DFT results

fluorite-type PtAl2 [Fm-3m], +2.4% uniaxial strain along [111], other dimensions held; MEAM (force field) (remark: without LO-TO splitting); highest zone-center phonon frequency: 383 cm⁻¹
Zr<sub>4</sub>Ta<sub>4</sub>Al<sub>3</sub>Ga [Amm2, no. 38]; HSE12+SOC; volume: 19.3 Å³ per atom
Mo<sub>2</sub>Ru<sub>3</sub>Ag<sub>2</sub>Rh [Amm2, no. 38]; WC (remark: doubtful: it includes the strain energy of another functional's geometry); formation energy: 0.24 eV per atom
C11b Cr<sub>2</sub>Al [I4/mmm, no. 139], -0.8% (110) biaxial strain; MACE-MPA-0 (machine-learned potential); volume: 12.7 Å³ per atom
Pd<sub>2</sub>AuGaSn [P3m1, no. 156]; HSE06; calculated band gap: 0.00 eV
Mg<sub>2</sub>GeO<sub>4</sub> [Imma, no. 74], at p = 12 GPa; r2SCAN; lowest optical phonon at the zone centre (negative if imaginary): 166.0 cm⁻¹; mean electronic relative permittivity: 3.128; long-wavelength refractive index (mean over directions): 1.769 [measured: Mg2GeO4 (Fd-3m) at ambient pressure: refractive index = 1.769 (powder, at 589 nm, grain immersion in white light)]
montroydite (HgO); HSE06+D3; lattice constant a: 6.648 Å; lattice constant b: 5.715 Å; lattice constant c: 3.626 Å; density: 10.44 g/cm³; mean distance to the nearest neighbour: 2.028 Å; shortest distance from Hg to its first shell of neighbours: 2.028 Å [measured: a = 6.612, b = 5.52, c = 3.521 Å (on the paper's own axes), density = 11.1 g/cm³ (montroydite)]
Na<sub>2</sub>BiIO<sub>6</sub> [Fm-3m, no. 225]; LDA; formation energy: -1.11 eV per atom
Au<sub>6</sub>Cu [P4/mmm, no. 123]; r2SCAN+rVV10; volume: 17.8 Å³ per atom
SrCa<sub>3</sub>N<sub>4</sub>H<sub>2</sub> [P1, no. 1]; PET-OMat-S (machine-learned potential); bulk modulus: 50 GPa
In<sub>2</sub>Al<sub>5</sub>P<sub>3</sub>As<sub>4</sub> [R3m, no. 160], [0001] axis strained uniaxially by -3%; PBEsol (remark: without LO-TO splitting); highest zone-center phonon frequency: 459 cm⁻¹
KAuCdS2 [P2/c]; LDA; volume: 23.9 Å³ per atom
MgZn<sub>3</sub>S<sub>4</sub> [P-43m, no. 215]; OFR2; volume: 20.0 Å³ per atom
HfTeH<sub>2</sub> [R3m, no. 160]; HISS; elastic Debye temperature: 371.4 K
NaAu2AlF6 [R-3], on the lattice of NaAg2AlF6; PBEsol (remark: doubtful); static dielectric constant: 10.3
Ba4SeTe3 [Cmmm], +1.6% biaxial strain in the (001) plane, other dimensions held; HSE06; calculated smallest direct gap: 2.412 eV
Hg<sub>3</sub>SSe<sub>2</sub> [P3m1, no. 156]; r2SCAN+D4; volume: 28.0 Å³ per atom
AgBaOH [P4/nmm, no. 129]; SevenNet-l3i5 (machine-learned potential) (remark: doubtful: it relaxed to a cell whose proportions differ from the given one's by over 8%); formation energy: -1.04 eV per atom
SnGeS<sub>2</sub> [Pm, no. 6]; rev-vdW-DF2; shear modulus (Hill average): 20.30 GPa; Young's modulus (Hill average): 49.03 GPa; Poisson's ratio (Hill average): 0.208; longitudinal speed of sound in a polycrystal: 3.487 km/s; transverse speed of sound in a polycrystal: 2.118 km/s; elastic Debye temperature: 243.5 K
TiZr4 [I4/m]; PBEsol; lowest optical phonon at the zone centre (negative if imaginary): 89.72 cm⁻¹; resistivity from phonons at 300 K (in the basal plane): 55.26 μΩ cm; resistivity from phonons at 300 K (along c): 57.95 μΩ cm; electron-phonon coupling constant λ: 1.125; electrons' mean free path at 300 K: 1.545 nm
ScLa [P4/nmm, no. 129]; revTPSS; density of states within about 0.2 eV of the Fermi level: 1.831 states/eV per atom
PbIn4P4Se [R3m], on the lattice of CdIn4P4Se; r2SCAN; lowest optical phonon at the zone centre (negative if imaginary): -35.92 cm⁻¹
Rh2ZnAl [P4/mmm]; r2SCAN; lattice constant a: 2.974 Å; lattice constant c: 5.974 Å; density: 9.371 g/cm³; mean distance to the nearest neighbour: 2.570 Å
Ba<sub>2</sub>Au<sub>2</sub>Zn [Immm, no. 71]; PBEsol; formation energy: -0.53 eV per atom